DFT results

CsPbICl2 in P4/mmm, tetragonal; r²SCAN; volume: 41.3 Å³/atom
rocksalt RbF in Fm-3m, cubic; SevenNet-0+D3(BJ) (machine-learned potential); volume: 22.7 Å³/atom; vs measured: volume 22.43 Å³/atom (diffraction)
Sb2S3 in Pnma, orthorhombic; PBE+D3; volume: 24.8 Å³/atom; vs measured: volume 24.37 Å³/atom (diffraction)
Au8Pd4InBi3 in I4/mmm, tetragonal; GGA-PBEsol; volume: 18.4 Å³/atom